First-principles data

When monoclinic Zn2Zr3O8 (C2/m, No. 12) is calculated with GGA-PBEsol, the wavenumber of the lowest-lying optical phonon at the Brillouin zone centre (negative if imaginary) is 79.74 cm^-1, the mean clamped-ion dielectric constant is 4.691 and the orientationally averaged refractive index in the long-wavelength limit is 2.166.
We ran r2SCAN+D3(BJ) on rhombohedral GaS (R-3m, No. 166) and found that its wavenumber of the lowest-lying optical phonon at the Brillouin zone centre (negative if imaginary) is 75.92 cm^-1, its Tr(κL)/3 at 300 K is 23.29 W/mK, its phonon thermal conductivity perpendicular to the c-axis at 300 K is 33.76 W/mK and its isotropic average of the lattice thermal conductivity tensor at 300 K in the absence of isotopic disorder is 24.57 W/mK. In the lab, GaS (P63/mmc) shows a thermal conductivity of 10 W/(m K) (single crystal, in the basal plane, 295 K, steady-state heat flow).
We ran GGA-PBEsol on tetragonal CaLa2Ga3 (P4/mmm, No. 123) (under uniaxial strain of +1.2% in the [001] direction) and found that its wavenumber of the lowest-lying optical phonon at the Brillouin zone centre (negative if imaginary) is 58.53 cm^-1.
When cubic Sr6ZrO8 (Fm-3m, No. 225) is calculated with PET-OMat-S+D3(BJ) (machine-learned potential), the wavenumber of the lowest-lying optical phonon at the Brillouin zone centre (negative if imaginary) is 68.55 cm^-1, the Tr(κL)/3 at 300 K is 5.100 W/mK and the isotropic average of the lattice thermal conductivity tensor at 300 K in the absence of isotopic disorder is 5.115 W/mK.
When BiSCl (P3m1) is calculated with SevenNet-0+D3(BJ) (machine-learned potential), the wavenumber of the lowest-lying optical phonon at the Brillouin zone centre (negative if imaginary) is 87.58 cm^-1.
When tetragonal BeGaAlTe4 (I-4, No. 82) (ε_biax = +1.6% in the (001) plane, all other strains zero) is calculated with PET-MAD-S 1.6+D3(BJ) (machine-learned potential), the wavenumber of the lowest-lying optical phonon at the Brillouin zone centre (negative if imaginary) is 73.59 cm^-1.
When tetragonal K2Bi2O2SSe (P4mm, No. 99) is calculated with rVV10, the wavenumber of the lowest-lying optical phonon at the Brillouin zone centre (negative if imaginary) is -50.14 cm^-1.
When tetragonal Zr3V2Zn (P4/mmm, No. 123) (at the lattice parameters of Zr3Ti2Zn) is calculated with r2SCAN meta-GGA, the wavenumber of the lowest-lying optical phonon at the Brillouin zone centre (negative if imaginary) is 44.22 cm^-1.
When epsilon-TiO (ε_biax = +4.5% in the (0001) plane, all other strains zero) is calculated with HSE12, the wavenumber of the lowest-lying optical phonon at the Brillouin zone centre (negative if imaginary) is 246.8 cm^-1.
We ran HSE06 hybrid DFT on rhombohedral ordered W0.5Mo0.5O3 (R3m, No. 160) (P = 2 GPa) and found that its wavenumber of the lowest-lying optical phonon at the Brillouin zone centre (negative if imaginary) is -46.61 cm^-1.
When rhombohedral KN3 (R-3m, No. 166) is calculated with r2SCAN meta-GGA, the wavenumber of the lowest-lying optical phonon at the Brillouin zone centre (negative if imaginary) is 124.7 cm^-1.
When rhombohedral In2Al2P3Sb (R3m, No. 160) is calculated with r2SCAN meta-GGA, the wavenumber of the lowest-lying optical phonon at the Brillouin zone centre (negative if imaginary) is 44.85 cm^-1.
We ran BEEF-vdW on monoclinic Si6CSn2Ge3 (C2, No. 5) ((001) in-plane biaxial strain of +1.6%) and found that its wavenumber of the lowest-lying optical phonon at the Brillouin zone centre (negative if imaginary) is 76.03 cm^-1.
When NbNiSn (F-43m) (at 3 GPa) is calculated with r2SCAN meta-GGA, the wavenumber of the lowest-lying optical phonon at the Brillouin zone centre (negative if imaginary) is 199.7 cm^-1.
When rhombohedral Sr2PtCu (R3m, No. 160) (at the lattice parameters of Sr2NiCu) is calculated with r2SCAN meta-GGA, the wavenumber of the lowest-lying optical phonon at the Brillouin zone centre (negative if imaginary) is 79.32 cm^-1.
When orthorhombic Ti4PdAg (Cmmm, No. 65) is calculated with HSE06 hybrid DFT, the wavenumber of the lowest-lying optical phonon at the Brillouin zone centre (negative if imaginary) is -55.60 cm^-1.